First-principles data

As measured, SiO2 (P42/mnm) at ambient pressure has a = 4.179, c = 2.665 Å (powder). As measured, SiO2 (stishovite, P42/mnm) at ambient pressure has a density of 4.28 g/cm³ (calculated from X-ray cell). When stishovite (SiO2) (P42/mnm) (at 2 gigapascals) is calculated with DFT-PBEsol, the unit cell dimension a is 4.185 Å, the unit-cell edge length c is 2.676 Å, the volumetric mass density is 4.258 g/cm³, the avg. NN distance rNN is 1.764 Å, the shortest center-to-vertex distance in the Si coordination polyhedron is 1.764 Å and the largest Si–ligand distance in the first coordination shell is 1.810 Å. When TiSiC2 (R3m) (+1.5% biaxial strain in the (0001) plane) is calculated with DFT-PBEsol, the isotropic shear modulus μ (Hill approximation) is 70.96 GPa, the modulus of elasticity (Hill average) is 187.4 GPa, the C11 is 322.1 GPa, the C12 is 95.78 GPa and the C13 is 96.05 GPa. We ran PBE+SOC on InCl (Fm-3m) and found that its CBM effective mass is 0.30 mₑ. We ran DFT-r2SCAN on Ti2Ag (I4/mmm) and found that its density of states within about 0.2 eV of the Fermi energy is 0.590 states/eV per atom, its ⟨vF⟩ is 3.816 10⁵ m/s, its free-carrier plasma energy averaged over all directions is 3.955 eV, its ab-plane unscreened plasma frequency is 3.668 eV, its Drude ħω_p (c-axis component) is 4.475 eV and its orientation-averaged ρλ product is 14.76 10⁻¹⁶ Ω m². When CaMg2As2 (P-3m1) at ambient pressure is measured, the volume is 23.26 Å³/atom (diffraction). When CaMg2As2 (P-3m1) (at 4 gigapascals) is calculated with DFT-PBEsol, the V/N is 21.5 Å^3/atom. As measured, unstrained Au (Fm-3m) has a volume of 16.96 Å³/atom (diffraction). When Au (Fm-3m) (+1.5% biaxial strain in the (110) plane) is calculated with BLYP, the V/N is 20.0 Å^3/atom. We ran PET-OMat-S (machine-learned potential) on NiCuSn (P3m1) and found that its C11 is 86.48 GPa, its C12 is 87.56 GPa, its C13 is 94.28 GPa, its C33 is 148.8 GPa and its C44 is 15.70 GPa. We ran DFT (LDA) on CuAl3 (R-3m) and found that its density of states within about 0.2 eV of the Fermi energy is 0.334 states/eV per atom and its ⟨vF⟩ is 11.27 10⁵ m/s. When NaNCO (R3m) (at 2 gigapascals) is calculated with DFT-PBE, the computed minimum direct energy gap is 4.740 eV. We ran DFT-PBE on Ir3RhAl4 (Im-3m) and found that its formation energy is -0.94 eV per atom. When HfZr2B6 (R-3m) is calculated with DFT-PBEsol, the bulk modulus B0 is 256 GPa. When CrB-type CaSi (Cmcm) is calculated with optB88-vdW, the density of states within about 0.2 eV of the Fermi energy is 0.415 states/eV per atom. As measured, Ag3Mg (Pm-3m) has a volume of 17.34 Å³/atom (diffraction). We ran r2SCAN+D3(BJ) on L12 Ag3Mg (Pm-3m) and found that its V/N is 17.0 Å^3/atom. We ran DFT-PBEsol on ordered Ga0.5Al0.5As (P3m1) and found that its unit cell dimension a is 4.011 Å, its unit-cell edge length c is 6.600 Å, its volumetric mass density is 4.452 g/cm³, its avg. NN distance rNN is 2.460 Å, its shortest center-to-vertex distance in the As coordination polyhedron is 2.455 Å and its largest As–ligand distance in the first coordination shell is 2.471 Å. When Hf2NbC2N (P3m1) is calculated with DFT-PBEsol, the frequency of the lowest Γ-point optical mode (negative values denote imaginary frequencies) is 109.1 cm⁻¹, the phonon contribution to the basal-plane electrical resistivity at 300 K is 39.06 μΩ-cm, the phonon-limited resistivity along the c axis at 300 K is 44.96 μΩ-cm, the electron-phonon coupling strength λ is 0.768 and the electron MFP at 300 K is 3.742 nm. When ordered Al0.5In0.5P (P-4m2) is calculated with PBE0 (remark: doubtful: it includes the strain energy of another functional's geometry), the enthalpy of mixing ΔH_mix from the F-43m end members InP and AlP is 11.95 meV atom⁻¹. We ran r2SCAN+D3(BJ) on InGaAlP3 (P3m1) (+1.6% [0001] uniaxial strain) and found that its computed bandgap energy is 1.56 eV. We ran DFT-PBE on calcite-type ScBO3 (R-3c) and found that its computed bandgap energy is 4.17 eV. We ran PBE+D4 on CaGa4 (Fmmm) and found that its density of states within about 0.4 eV of the Fermi energy is 0.222 states/eV per atom. When unstrained Mo (Im-3m) is measured, the resistivity is 5.3 μΩ cm (295 K). When Mo (Im-3m) (under biaxial strain of +1.6% in the (001) plane) is calculated with DFT-r2SCAN, the room-temperature resistivity is 6.0 μΩ-cm. When NaCl-type ScSb (under biaxial strain of +0.5% in the (110) plane) is calculated with DFT-PBEsol, the room-temperature resistivity is 15.6 μΩ-cm. When BAl2P3 (P3m1) is calculated with PBEsol+D3(BJ), the computed minimum direct energy gap is 1.267 eV. When ScCuS2 (P3m1) is calculated with DFT (LDA), the reciprocal of the direction-averaged inverse hole effective mass is 0.364 mₑ. When B2NP (P-4m2) ((001) biaxial strain, ε∥ = -1.5%, ε⊥ = 0) is calculated with DFT-r2SCAN, the reciprocal of the direction-averaged inverse hole effective mass is 0.296 mₑ, the total energy per atom referenced to zero strain is 7.673 meV atom⁻¹ and the half-trace of the in-plane stress tensor (compression negative) is -9.377 GPa. When antifluorite Li2S (under biaxial strain of -1.5% in the (110) plane) is calculated with PBEsol on HSE06 bands with spin–orbit coupling, the electron mobility averaged over all directions at 300 K is 147.4 cm²/(V s), the directionally averaged electron mobility in the plane of the applied strain at T = 300 K is 140.6 cm²/(V s) and the μe,⊥(300 K) along the strain-plane normal is 161.0 cm²/(V s). We ran DFT (LDA) on K4Br3F (Pm-3m) and found that its computed bandgap energy is 4.41 eV. We ran DFT-r2SCAN on AuAg2Sn (P-6m2) (remark: doubtful) and found that its density of states within about 0.2 eV of the Fermi energy is 0.293 states/eV per atom and its ⟨vF⟩ is 10.58 10⁵ m/s. When HfNiGe (F-43m) (at the lattice parameters of HfNiSn) is calculated with DFT-PBEsol, the highest spin moment of any atom is 0.000 μB. We ran DFT-PBEsol on 2H-SiC (under biaxial strain of -0.8% in the (11-20) plane) and found that its perpendicular strain ε⊥ along the (11-20) normal is 0.283 %. When BaS (Fm-3m) is measured, the volume is 32.58 Å³/atom (diffraction). We ran DFT-PBE on rock-salt BaS (Fm-3m) and found that its V/N is 33.4 Å^3/atom. We ran rigid-ion Morse (force field) on rutile GeO2 ((001) biaxial strain, ε∥ = +1%, ε⊥ = 0) and found that its total energy per atom referenced to zero strain is 3.495 meV atom⁻¹ and its half-trace of the in-plane stress tensor (compression negative) is 5.751 GPa. Measurements on InP (zincblende, F-43m) at ambient pressure find a highest zone-centre phonon of 308.2 cm⁻¹ (4.2 K, quoted from earlier work). We ran DFT-PBEsol on zinc-blende InP (F-43m) (at 2 GPa) (remark: without LO-TO splitting) and found that its highest-frequency Γ mode without LO–TO splitting is 307 cm⁻¹.